First-principles data

When zinc-blende GaN in F-43m is calculated with PET-OMAD-S (machine-learned potential), the νH is 0.265, the isotropic aggregate VP is 7.163 km/s, the speed of sound (shear waves, polycrystal) is 4.053 km/s and the elastic Debye temperature θD is 596.5 K. Experiment gives GaN (P63mc) a Poisson's ratio of 0.255 (isotropic average of measured elastic constants) and a transverse speed of sound of 4.444 km/s (single crystal, average of measured single-crystal elastic constants). Experiment gives GaN (wurtzite, P63mc) a longitudinal speed of sound of 8 km/s and a Debye temperature of 600 K.

We ran DFT-PBEsol on NbFeSb in F-43m and found that its bulk modulus B0 is 184 GPa.

When Pd in Fm-3m (at 20 GPa) is calculated with GFN1-xTB (tight binding), the average volume per atom is 14.3 A^3/atom. Measurements on Pd (Fm-3m) at ambient pressure find a volume of 14.71 Å³/atom (diffraction).

We ran PBEsol+U on layered LiCoO₂ in R3̄m, #166 (-3% isotropic strain within the (101̄0) plane) and found that its energy difference ΔE with respect to the unstrained lattice is 16.90 meV atom⁻¹ and its average of the two in-plane principal stresses (tension taken as positive) is -11.33 GPa.

We ran DFT-PBEsol on hexagonal CdTe (remark: without LO-TO splitting) and found that its highest phonon wavenumber at q = 0 (without LO–TO splitting) is 145 cm⁻¹. In the lab, CdTe (F-43m) shows a highest zone-centre phonon of 141 cm⁻¹ (Raman scattering).

We ran PBEsol on HSE06 bands + spin-orbit coupling on AlBNAs in R3m (remark: doubtful) and found that its orientation-averaged mobility of holes at room temperature is 283.2 cm²/(V s), its hole mobility within the (001) plane at room temperature is 409.3 cm²/(V s), its μh along c at room temperature is 31.04 cm²/(V s), its hole mobility parallel to the applied stress at room temperature is 31.04 cm²/(V s) and its mean transverse hole mobility μh (⊥ loading axis, T = 300 K) is 409.3 cm²/(V s).

We ran DFT-PBEsol on layered LiRhO₂ and found that its mass density is 6.328 g/cc, its average nearest-neighbor distance ⟨dNN⟩ is 2.078 Å, its lattice parameter a is 3.046 Å, its c lattice constant is 13.90 Å and its average Li-site bond length (6 nearest neighbors) is 2.166 Å. In experiments on it, a = 3.02, c = 14.3 Å (CsCl2I type).

When In₂GaAs₃ in I4̄m2, #119 is calculated with PET-OMAD-S (machine-learned potential), the GH is 27.73 GPa, the Hill Young's modulus EH is 71.42 GPa, the second-order elastic constant C11 is 99.01 GPa, the second-order elastic constant C12 is 25.29 GPa, the second-order elastic constant C13 is 44.05 GPa and the second-order elastic constant C33 is 80.04 GPa.

We ran DFT-PBEsol on elpasolite Cs₂AgInCl₆ and found that its νH is 0.334, its isotropic aggregate VP is 3.415 km/s, its speed of sound (shear waves, polycrystal) is 1.704 km/s and its elastic Debye temperature θD is 187.4 K.

We ran DFT-PBE on TiMoSi in P3m1, #156 and found that its average volume per atom is 16.1 A^3/atom.

We ran DFT-PBEsol on Zr2CN in P-3m1 and found that its lattice parameter a is 3.209 Å, its c lattice constant is 5.507 Å, its mass density is 7.047 g/cc and its average nearest-neighbor distance ⟨dNN⟩ is 2.304 Å.

When cubic BAs in F4̄3m, #216 (+2.4% isotropic strain within the (111) plane) is calculated with GFN1-xTB (tight binding), the conduction-band effective mass is 0.37 m_e.

We ran PET-OMAD-S (machine-learned potential) on perovskite Ti₃AlC and found that its average volume per atom is 14.2 A^3/atom.

When Ti in P6/mmm, #191 (P = 6 GPa) is calculated with GFN1-xTB (tight binding) (remark: without LO-TO splitting), the highest phonon wavenumber at q = 0 (without LO–TO splitting) is 298 cm⁻¹.

We ran DFT-PBEsol on TaMoN₂ in Imm2, #44 and found that its average volume per atom is 10.3 A^3/atom.

When TiSiC₂ in R3m, #160 (+0.75% isotropic strain within the (0001) plane) is calculated with DFT-PBE, the average volume per atom is 12.0 A^3/atom.